First-principles data

crystal & space group & case & functional & remark & result & measured \\
\hline
TaRuIrCo & Pmmm & +0.8% uniaxial strain along [100] & PBEsol & - & mean density of states in a window of roughly ±0.2 eV centred on E$_{F}$ 0.856 states/eV per atom; ⟨v$_{F}$⟩ 3.922 10⁵ m/s; E(ε) − E(0) 0.600 meV atom⁻¹; applied uniaxial stress (σ > 0 for tension) 1.992 GPa & - \\
GaGeTaO6 & P42nm & at 7.5 GPa & PBE & - & electron effective mass 0.67 m0 & - \\
Ca2ErFe2Ga7 & R-3m, #166 & - & PBE & 4f levels left out & calculated gap between occupied and unoccupied bands at the sampled k-points (may overestimate the band gap, reported as 0 below 0.1 eV) 0.00 eV & - \\
tetragonal CrNd$_{2}$O$_{6}$V & #123 & - & PBE & - & mean density of states in a window of roughly ±0.2 eV centred on E$_{F}$ 1.531 states/eV per atom; spin polarisation in the vicinity of the Fermi level 80.87 %; max. atomic spin moment m$_{s}$ 3.161 μB & - \\
tetragonal PTO & - & - & GW (G0W0 from PBE) & - & calculated energy band gap 3.79 eV & - \\
monoclinic Lu$_{2}$NiO$_{6}$V & #14 & - & PBE+U & - & max. atomic spin moment m$_{s}$ 1.770 μB & - \\
InGaO3 & R-3 & -2.4% uniaxial strain along [1-100] & PBEsol & - & atomic volume 11.3 Å^3/atom & unstrained InGaO3 (P63/mmc): volume 11.42 Å³/atom (diffraction) \\
rock-salt beryllium sulphide & - & - & PET-OMAD-S+D3(BJ) (machine-learned potential) & - & formation enthalpy -0.73 eV/atom & BeS (F-43m): formation enthalpy -56.1 kcal/mol (298 K) \\
cubic FeRu & #221 & - & vdW-DF2 & doubtful: it includes the strain energy of another functional's geometry & ΔE (vs. Cmmm phase) -60.95 meV atom⁻¹ & - \\
orthorhombic AlCuTi$_{2}$ & #65 & - & r2SCAN & - & atomic volume 15.1 Å^3/atom & - \\
orthorhombic CrFeNiPt & #25 & +1.5% biaxial strain in the (100) plane & r2SCAN & - & distance from iron to the furthest atom in its first coordination sphere 2.860 Å; relative change in the (100) interplanar spacing -0.837 % & - \\
trigonal Ti$_{2}$N (dititanium nitride) & #164 & on the lattice of Ti2O & PBEsol & - & mean distance to the closest neighbouring atom 2.066 Å; ⟨d$_{NN}$⟩ (N site, 6-fold coordination) 2.066 Å & - \\
rhombohedral HfN$_{5}$Ti$_{4}$ & #166 & +2% biaxial strain in the (0001) plane & PET-OMAD-S (machine-learned potential) & - & E(ε) − E(0) 9.705 meV atom⁻¹; average in-plane stress (tensile positive) 7.793 GPa & - \\
CuAu-ordered GaInSb$_{2}$ & - & - & PBE+D3 & - & atomic volume 32.2 Å^3/atom & - \\
MgFe3Se4 & P-4m2 & spins ferromagnetic & r2SCAN & - & total magnetic moment per atom 1.30 μ_B/atom & - \\
trigonal GeSi & #164 & - & PBE & - & calculated energy band gap 0.23 eV & Si0.5Ge0.5 (alloy, amorphous): optical gap 1.43 eV (film, hydrogenated a-Si,Ge:H, about 50 at.% Ge, magnetron sputtered, Tauc plot) \\
Au7Ag & Pmmm & +0.75% uniaxial strain along [001] & PBE+D3(BJ)+SOC & - & Fermi-level density of states 0.322 states/eV per atom & - \\
tetragonal cerium orthovanadate & #141 & +1.6% biaxial strain in the (100) plane & PBE & - & total magnetic moment per atom 0.17 μ_B/atom & - \\
HfZr2Nb2N5 & Immm & - & PET-OMat-S (machine-learned potential) & - & formation enthalpy -1.47 eV/atom & - \\
tetragonal F$_{4}$KNaNi & #107 & - & LDA+U & - & max. atomic spin moment m$_{s}$ 1.752 μB & - \\
monoclinic O$_{6}$Pb$_{2}$RuZr & #12 & - & WC & - & mean density of states in a window of roughly ±0.2 eV centred on E$_{F}$ 0.297 states/eV per atom; spin polarisation in the vicinity of the Fermi level -93.34 %; max. atomic spin moment m$_{s}$ 1.325 μB & - \\
monoclinic Cd$_{8}$S$_{3}$Se$_{5}$ & #12 & - & PET-MAD-S 1.6 (machine-learned potential) & - & formation enthalpy -0.69 eV/atom & - \\
InSbPAs & Pmm2 & -1.5% biaxial strain in the (010) plane & PBE & - & E(ε) − E(0) 1.835 meV atom⁻¹; average in-plane stress (tensile positive) -0.848 GPa & - \\
Fe2P-type CoNiP & - & - & LDA & doubtful & mean density of states in a window of roughly ±0.2 eV centred on E$_{F}$ 0.589 states/eV per atom & - \\